| compound | space group | system | method | remark | result | experiment |
|---|---|---|---|---|---|---|
| BiSb | R3m, rhombohedral | +4.5% axial strain in the [0001] direction | LDA | - | lowest Γ-point phonon frequency excluding acoustic modes (imaginary reported as negative) 94.92 cm^-1 | - |
| Ge2As2Te5 | P-3m1, trigonal | under biaxial strain of +1.5% in the (0001) plane | HSE06@PBE | doubtful: the step to a band edge, which was taken from another method's bands, may not hold here | calculated minimum direct band gap 0.567 eV | - |
| rhombohedral WS2 | - | +1% axial strain in the [0001] direction | PBE+D3(BJ) | - | mean ε_trans -0.045 % | - |
| CdTe | P6222, hexagonal | - | PET-OMAD-S (machine-learned potential) | without LO-TO splitting | highest-frequency Γ mode without LO–TO splitting 171 cm^-1 | CdTe (F-43m): highest zone-centre phonon = 141 cm⁻¹ (Raman scattering) |
| Co2Ge | Pnma, orthorhombic | -2.25% axial strain in the [100] direction | PBE | - | volume per atom 11.5 Å³/atom | - |
| ordered Mg0.5Zn0.5O | R-3m, rhombohedral | -1.5% axial strain in the [11-20] direction | r2SCAN | without LO-TO splitting | highest-frequency Γ mode without LO–TO splitting 641 cm^-1 | - |
| MoTe2 | - | nanosheet | PET-OMat-S (machine-learned potential) | without LO-TO splitting | highest-frequency Γ mode without LO–TO splitting 291 cm^-1 | - |
| La2PtVO6 | P4/mmm, tetragonal | - | PBEsol | doubtful | largest single-site spin moment (m_max) 1.541 μB | - |
| W2Mo | Fmmm, orthorhombic | - | PBEsol | - | a 3.148 Å; length of lattice vector b 4.451 Å; unit-cell edge length c 13.37 Å; ρ 16.44 g/cm3; avg. NN distance r_NN 2.725 Å | - |
| TaCu | P4/nmm, tetragonal | - | PBE | - | volume per atom 15.4 Å³/atom | - |
| hexagonal Gd2O3 | P-3m1, trigonal | -4.5% strain along the [1-100] axis, no transverse cell relaxation | HSE06+D3(BJ) | - | calculated electronic band gap 5.59 eV | unstrained Gd2O3 (bixbyite, Ia-3): band gap = 5.3 eV |
| HoFe2Sn2 | I4/mmm, tetragonal | - | PBEsol | - | DOS within ~0.2 eV of E_F 1.687 states/eV per atom; spin polarization near the Fermi level -58.37 %; largest single-site spin moment (m_max) 3.551 μB | - |
| GaAlAsBi | I212121 | +1% biaxial strain in the (001) plane | LDA | - | volume per atom 26.4 Å³/atom | - |
| MnI2 | C2/m, monoclinic | +3.6% axial strain in the [010] direction | rev-vdW-DF2 | - | largest single-site spin moment (m_max) 4.307 μB; energy difference ΔE with respect to the unstrained lattice 5.159 meV/atom; uniaxial stress (tension positive) 1.371 GPa | unstrained MnI2 (trigonal, P-3m1): ordered moment = 4.6 μB (for Mn, 1.3 K) |
| B3N2P | Imm2, orthorhombic | -0.8% axial strain in the [100] direction | mBJ | - | electron effective mass m* 0.37 m_e | - |
| HfPtS2Se2 | Pm, monoclinic | -3% strain along the [010] axis, no transverse cell relaxation | PBE+D3(BJ) | - | calculated electronic band gap 0.27 eV | - |
| MnCoPt | P3m1, trigonal | - | MACE-MPA-0 (machine-learned potential) | doubtful | lowest Γ-point phonon frequency excluding acoustic modes (imaginary reported as negative) 23.14 cm^-1 | - |
| TaVS5 | Pm | - | LDA | - | DOS within ~0.2 eV of E_F 0.666 states/eV per atom; largest single-site spin moment (m_max) 0.000 μB | - |
| 1T-SnSe2 | P-3m1 | +2% uniaxial strain along [1-100], other dimensions held | rev-vdW-DF2 | doubtful: the gap is so narrow that the bands may be crossed or inverted | calculated minimum direct band gap 0.269 eV | unstrained SnSe2 (CdI2 type, P-3m1): smallest direct gap = 1.97 eV (single crystal, 77 K, allowed direct transitions, optical absorption edge) |
| ordered BaZr0.5Ti0.5O3 | Amm2, orthorhombic | - | SCAN | - | calculated minimum direct band gap 3.548 eV | - |
| ordered In0.75Ga0.25Te0.5Se0.5 | F222, orthorhombic | at 4.5 GPa | r2SCAN | - | a 6.860 Å; length of lattice vector b 10.95 Å; unit-cell edge length c 11.15 Å; ρ 6.566 g/cm3; avg. NN distance r_NN 2.827 Å; shortest bond length from Ga to its first coordination sphere 3.295 Å | - |
| calcite-type NaNO3 | - | - | r2SCAN | - | static dielectric constant ε_0 5.3 | static permittivity = 6.85 (292 K, at 200 kHz) |
| MnSnO3 | R3c, rhombohedral | - | WC | - | largest single-site spin moment (m_max) 3.918 μB | - |
| Hf2CrN3 | C2/m, monoclinic | Immm site ordering | r2SCAN | doubtful: it includes the strain energy of another functional's geometry | relative energy E_rel (reference: C2/c ordering) -20.39 meV/atom | - |